Formula, Space group, experimental value, Method, Bulk modulus [GPa]
PbAl4O7, Pmn2_1, -, r2SCAN, 49
rhombohedral GeSe, R3m, GeSe (Pnma): bulk modulus = 37.9 GPa, r²SCAN+rVV10, 39
NdCu2Ge2, I4/mmm, -, r2SCAN, 107
Cd2As3I, C2/c, -, r2SCAN, 42
Sr4GaSn3, Pmm2, -, r2SCAN, 36
GeSeS, P2_1/c, -, r²SCAN+rVV10, 18
CoGe2, Fm-3m, -, r2SCAN, 140
Zr2TiN2, C2/m, -, r2SCAN, 203
K2CoV2O7, P-42_1m, -, r²SCAN+U, 42
V4C3H, R-3m, -, r2SCAN, 274
GaGeTe3, P-31m, -, r²SCAN+rVV10, 29
Sc3AlB4, Pmmm, -, PBEsol, 149